With DFT-HSE06, we obtain for the (11-20) facet of rhombohedral Ge3C [#166] (9.1 Å thin film) a work function φ of 4.59 eV.
Calculations on a neutral carbon monovacancy (next to 3 Nb and 3 V) in trigonal V2Nb3C2N3 [#156] (40-atom supercell, referenced to the pure elements) with PET-OMAD-S (machine-learned potential) yield a ΔEf of 1.55 eV.
With DFT-PBEsol, we obtain for CsRb3Ge2Cl6Br2 [Amm2] a volume per atom of 32.4 Å³/atom.
Calculations on a film with its surfaces parallel to the (010) planes of Ga2PtCa (approximately 10 Å thick, with Eu on the outermost Ca sites) with PBEsol+SOC yield a work function φ of 2.75 eV.
Calculations on La2SSe2 [Cmcm] with DFT-PBEsol yield a median photon energy of the optical transitions of 4.592 eV.
Calculations on a 2D sheet of trigonal RuLi2Br6 [#162] (2L) with r2SCAN+D3(BJ) yield a magnetization M of 0.22 Bohr magnetons per atom.
With DFT-r2SCAN, we obtain for silicon incorporated on the carbon sublattice (next to 2 W) in orthorhombic WYC2 [#62] (substituted fraction x = 1/16) a cell parameter a of 5.750 Å, a b lattice parameter of 3.417 Å, a lattice parameter c of 10.89 Å, an average distance from the impurity site to the 2 nearest atoms of 2.338 Å and a relative variation of the volume per atom of 2.742 %.
Calculations on a sheet of NbTi2SnS8 [C2] (1 layer) with HSE06+D3(BJ) (remark: doubtful: it includes the strain energy of another functional's geometry) yield an enthalpy of formation of -1.04 eV per atom.
Calculations on sulfur incorporated on the chlorine sublattice in rhombohedral RhTe6Cl3 [#167] (substituted fraction x = 1/12) with r2SCAN+D3(BJ) (remark: doubtful) yield a net μ_spin per cell of 0.500 μ_B and a highest spin moment of any atom of 0.080 μ_B.
Calculations on the (001) surface of CdTe [Pnma] (15.3 Å film) with DFT-HSE06 yield a surface formation energy of 0.10 J m⁻².
Calculations on tetragonal GaTa4B [#124] with DFT-PBEsol yield a lowest ω_opt(Γ) (< 0 if imaginary) of 84.18 1/cm.
With DFT (LDA), we obtain for the (11-20) facet of hexagonal magnesium oxide [#186] (8.1 Å thin film) a conduction band minimum below the vacuum level of 2.92 eV. In experiments on MgO (Fm-3m), the electron affinity is 1 eV.
Calculations on tetragonal ordered Mg0.5Zn0.5Zr2 [#123] with DFT-PBEsol yield a lowest ω_opt(Γ) (< 0 if imaginary) of 67.93 1/cm.
Calculations on a neutral yttrium monovacancy in rhombohedral VY6O12 [#148] (38-atom supercell) with DFT-r2SCAN yield an average displacement of first-nearest-neighbor atoms away from the defect site of 0.067 Å and a maximum atomic displacement in the host lattice of 0.391 Å.
With DFT (LDA), we obtain for a neutral tellurium monovacancy (next to 3 Cu and 1 In) in rhombohedral copper indium telluride [#160] (28-atom supercell) a DOS within ~0.4 eV of EF of 0.175 states/eV per atom.
With rVV10, we obtain for molybdenum incorporated on the hafnium sublattice in orthorhombic hafnium pentatelluride [#63] (substituted fraction x = 1/6) a calculated gap between the highest occupied and lowest unoccupied levels of 0.000 eV.
Calculations on Zr4TiZn5 [P4/mmm] with DFT-PBEsol yield a c44 of 79.87 GPa, a polycrystalline Poisson's ratio ν (Hill average) of 0.325, a vL (polycrystal) of 5.055 km s⁻¹, a polycrystalline shear wave velocity of 2.575 km s⁻¹ and an elastic Debye temperature θD of 332.5 K.
Calculations on tetragonal NiCo4Fe5 [#83] with HSEsol yield a magnetization M of 2.44 Bohr magnetons per atom. In experiments on NiCo4Fe5 (alloy, Im-3m), the saturation moment per atom is 2.126 μB (300 K, VSM saturation at room temperature).
With optB88-vdW, we obtain for the (1 0 0) facet of tetragonal Ba2As [#139] (9.8 Å thin film) a work function φ of 2.32 eV.
Calculations on the (10-10) facet of trigonal CaSr4Ba7 [#164] (5.8 Å thin film) with DFT-PBEsol yield a surface formation energy of 0.45 J m⁻².
With HSEsol, we obtain for antimony incorporated on the tin sublattice in rhombohedral CoB2SnO6 [#148] (substituted fraction x = 1/4) (remark: doubtful) a calculated largest eigenvalue gap in the neighborhood of the Fermi level of 1.472 eV.
With DFT-HSE06, we obtain for the neutral carbon interstitial in tetragonal Al5Ni2Ti [#139] (32-atom supercell) a DOS within ~0.4 eV of EF of 0.223 states/eV per atom.
Calculations on a neutral bismuth monovacancy (site 3 of 3) in triclinic Bi3Sc2SbTe9 [#1] (30-atom supercell) with rVV10 (remark: doubtful: the moment doesn't fit the electron count, so bands are partly filled on this k-mesh) yield a net μ_spin per cell of 0.671 μ_B and a highest spin moment of any atom of 0.135 μ_B.
Calculations on orthorhombic Co5Cr3 [#65] with DFT-PBEsol yield a magnetization M of 0.04 Bohr magnetons per atom.
Calculations on a neutral Ge vacancy in Ti3Ge [Pm-3n] (32-atom cell) with HISS yield a DOS within ~0.4 eV of EF of 1.004 states/eV per atom.
Calculations on the (1 0 0) facet of tetragonal CrV7 [#139] (4.2 Å thin film) with vdW-DF-C09 yield a DOS within ~0.2 eV of EF of 1.635 states/eV per atom.
Calculations on hexagonal Ni3Rh [#194] with PBEsol+SOC yield a magnetization M of 0.75 Bohr magnetons per atom.
With PBEsol+D3, we obtain for calcium incorporated on the magnesium sublattice in monoclinic Zn2MgS2Se [#8] (substituted fraction x = 1/6) a calculated largest eigenvalue gap in the neighborhood of the Fermi level of 2.170 eV and a calculated gap between the highest occupied and lowest unoccupied levels of 2.170 eV.
Calculations on hexagonal Ga3Zr7Hf3Sb3 [#189] with DFT-r2SCAN yield a cell parameter a of 8.284 Å and a lattice parameter c of 5.678 Å.
With DFT-HSE06, we obtain for a neutral gold-on-scandium antisite defect (6-fold site) in triclinic AuSc3O6 [#2] (30-atom supercell) an average displacement of first-nearest-neighbor atoms away from the defect site of 0.101 Å and a maximum atomic displacement in the host lattice of 0.500 Å.
With DFT-HSE06, we obtain for the (1 0 0) facet of tetragonal Ag3LiCl4 [#121] (11.6 Å thin film) a conduction band minimum below the vacuum level of 4.73 eV.
Calculations on Al3In3Ga2P2As6 [Cm] with PBEsol+D3 yield a calculated band gap of 0.59 eV.